GGA-PBE predicts that rhombohedral Hf2CSi (R-3m, No. 166) has a density of states N(E) averaged over approximately E_F ± 0.2 eV of 0.363 states/eV per atom.
GGA-PBE predicts that monoclinic KFeSSe (Cc, No. 9) (+3.6% (001) biaxial strain, out-of-plane dimension fixed) (remark: not the ground state) has a density of states N(E) averaged over approximately E_F ± 0.2 eV of 0.522 states/eV per atom, a degree of spin polarisation around E_F of 50.21 %, a maximum local spin moment of 2.251 Bohr magnetons, an energy difference ΔE with respect to the unstrained lattice of 6.196 meV per atom and a mean biaxial stress (tension positive) of 0.978 GPa.
GGA-PBEsol predicts that hexagonal AuAg (P63/mmc, No. 194) has a density of states N(E) averaged over approximately E_F ± 0.2 eV of 0.275 states/eV per atom.
rSCAN predicts that orthorhombic TiVSi2 (Pmmm, No. 47) has a density of states N(E) averaged over approximately E_F ± 0.2 eV of 0.643 states/eV per atom.
GGA-PBE gives trigonal PtNiAl3 (P3m1, No. 156) a density of states N(E) averaged over approximately E_F ± 0.2 eV of 0.217 states/eV per atom, a Voigt–Reuss–Hill shear modulus of 78.05 GPa, a VRH-averaged elastic modulus E of 197.6 GPa, a C11 of 229.4 GPa, a C12 of 90.60 GPa and a C13 of 85.82 GPa.
GGA-PBEsol gives hcp Y (P63/mmc, No. 194) a density of states N(E) averaged over approximately E_F ± 0.2 eV of 1.944 states/eV per atom and an average v_F of 2.591 10⁵ m/s.
GGA-PBEsol gives hexagonal WMo3N4 (P-6m2, No. 187) (uniaxial strain ε = -4.5% along [0001]) a density of states N(E) averaged over approximately E_F ± 0.2 eV of 0.368 states/eV per atom, an energy difference ΔE with respect to the unstrained lattice of 46.51 meV per atom and a tension-positive uniaxial stress of -32.37 GPa.
r2SCAN+rVV10 gives hexagonal ZrReS2Te2 (P-6m2, No. 187) (under 1 GPa pressure) a density of states N(E) averaged over approximately E_F ± 0.2 eV of 0.908 states/eV per atom.
GGA-PBE predicts that Re3Mn3In2C2 (P-4m2) (-4.5% biaxial strain in the (001) plane) (remark: not the ground state) has a density of states N(E) averaged over approximately E_F ± 0.2 eV of 0.817 states/eV per atom, a degree of spin polarisation around E_F of -0.38 % and a maximum local spin moment of 2.107 Bohr magnetons.
rev-vdW-DF2 gives MoSi2-type Au2Al (I4/mmm, No. 139) a density of states N(E) averaged over approximately E_F ± 0.2 eV of 0.239 states/eV per atom and an average v_F of 11.50 10⁵ m/s.
GGA-PBE gives monoclinic Cr2WMoN4 (Cm, No. 8) a density of states N(E) averaged over approximately E_F ± 0.2 eV of 0.634 states/eV per atom.
DFT-LDA gives a nanosheet of HfZrSn2Te8 a density of states N(E) averaged over approximately E_F ± 0.2 eV of 0.371 states/eV per atom.
AM05 predicts that double perovskite La2CrFeO6 (R-3, No. 148) (uniaxial strain ε = -2% along [0001]) (remark: not the ground state) has a density of states N(E) averaged over approximately E_F ± 0.2 eV of 0.662 states/eV per atom, a degree of spin polarisation around E_F of 14.09 % and a maximum local spin moment of 3.803 Bohr magnetons.
GGA-PBEsol gives GeNb3C3Sn (Pmm2) (on the lattice of GePb3C3Sn) a density of states N(E) averaged over approximately E_F ± 0.2 eV of 0.506 states/eV per atom.
GGA-PBE predicts that a nanosheet of SnCrTe3 (lattice parameters set to GeCrTe3 values) has a density of states N(E) averaged over approximately E_F ± 0.2 eV of 0.211 states/eV per atom, a degree of spin polarisation around E_F of -40.11 % and a maximum local spin moment of 2.911 Bohr magnetons.
r2SCAN meta-GGA gives Pd (Fm-3m) a density of states N(E) averaged over approximately E_F ± 0.2 eV of 2.062 states/eV per atom, an average v_F of 2.885 10⁵ m/s, a Voigt–Reuss–Hill shear modulus of 42.02 GPa, a VRH-averaged elastic modulus E of 117.2 GPa, a C11 of 215.2 GPa and a C12 of 169.3 GPa. In experiments on it, the shear modulus is 46.1 GPa (fcc), the Young's modulus is 121 GPa (isotropic mean value), the C11 is 234.1 GPa (0 K, low-temperature limit) and the C12 is 177.1 GPa (single crystal, 293 K, ultrasonic).
GGA-PBEsol gives monoclinic MoCrSi2 (P21, No. 4) (-2.4% biaxial strain parallel to (001)) a density of states N(E) averaged over approximately E_F ± 0.2 eV of 0.887 states/eV per atom, an energy difference ΔE with respect to the unstrained lattice of 20.53 meV per atom and a mean biaxial stress (tension positive) of -10.79 GPa.
r2SCAN meta-GGA predicts that GdHgPb (P63/mmc) (remark: doubtful) has a density of states N(E) averaged over approximately E_F ± 0.2 eV of 0.395 states/eV per atom and a degree of spin polarisation around E_F of -7.57 %.
PBE+D3(BJ) gives ZrMoS4 (P-6m2) (remark: doubtful) a density of states N(E) averaged over approximately E_F ± 0.2 eV of 0.170 states/eV per atom.
GGA-PBE gives orthorhombic BaSrCu2O4 (Amm2, No. 38) (uniaxial strain ε = -1.6% along [100]) a density of states N(E) averaged over approximately E_F ± 0.2 eV of 0.182 states/eV per atom, an energy difference ΔE with respect to the unstrained lattice of 2.181 meV per atom and a tension-positive uniaxial stress of -2.261 GPa.
GGA-PBEsol gives orthorhombic VSi (Cmmm, No. 65) a density of states N(E) averaged over approximately E_F ± 0.2 eV of 0.714 states/eV per atom and an average v_F of 4.483 10⁵ m/s.
PBE+U predicts that tetragonal BaSrPb2O6 (P4/mmm, No. 123) (remark: doubtful) has a density of states N(E) averaged over approximately E_F ± 0.2 eV of 0.141 states/eV per atom.
GGA-PBE predicts that tetragonal MnCoNi6 (P4/mmm, No. 123) has a density of states N(E) averaged over approximately E_F ± 0.2 eV of 1.158 states/eV per atom, a degree of spin polarisation around E_F of -66.11 % and a maximum local spin moment of 3.375 Bohr magnetons.
TPSS gives trigonal Ge2SbGaTe5 (P3m1, No. 156) (-2% biaxial strain parallel to (0001)) a density of states N(E) averaged over approximately E_F ± 0.2 eV of 0.326 states/eV per atom.
PBE+D3(BJ) predicts that Ti3SSe5 (P3m1) has a density of states N(E) averaged over approximately E_F ± 0.2 eV of 0.303 states/eV per atom.
optB88-vdW gives cubic GaP (Fm-3m, No. 225) (lattice parameters set to InP values) a density of states N(E) averaged over approximately E_F ± 0.2 eV of 0.742 states/eV per atom and an average v_F of 7.021 10⁵ m/s.
GGA-PBEsol predicts that trigonal Au3Ag2Cu2Al2 (P3m1, No. 156) has a density of states N(E) averaged over approximately E_F ± 0.2 eV of 0.278 states/eV per atom.
revPBE gives FeB-type TiSi (+1.5% biaxial strain parallel to (001)) a density of states N(E) averaged over approximately E_F ± 0.2 eV of 0.313 states/eV per atom.
rev-vdW-DF2 gives tetragonal CuSn3O4 (P4mm, No. 99) (+1.5% biaxial strain parallel to (100)) a density of states N(E) averaged over approximately E_F ± 0.2 eV of 0.218 states/eV per atom and a mean biaxial stress (tension positive) of 0.820 GPa.
rev-vdW-DF2 predicts that tetragonal TaVS5 (I4mm, No. 107) (under 4.5 GPa pressure) has a density of states N(E) averaged over approximately E_F ± 0.2 eV of 0.526 states/eV per atom.
GGA-PBE gives monoclinic FeCoB2 (P21/m, No. 11) a density of states N(E) averaged over approximately E_F ± 0.2 eV of 0.646 states/eV per atom, a degree of spin polarisation around E_F of -69.18 % and a maximum local spin moment of 0.984 Bohr magnetons.
GGA-PBE predicts that safflorite (CoAs2) (Pnnm, No. 58) (uniaxial strain ε = +1% along [100]) has a density of states N(E) averaged over approximately E_F ± 0.2 eV of 0.343 states/eV per atom, an energy difference ΔE with respect to the unstrained lattice of 0.811 meV per atom and a tension-positive uniaxial stress of 1.729 GPa.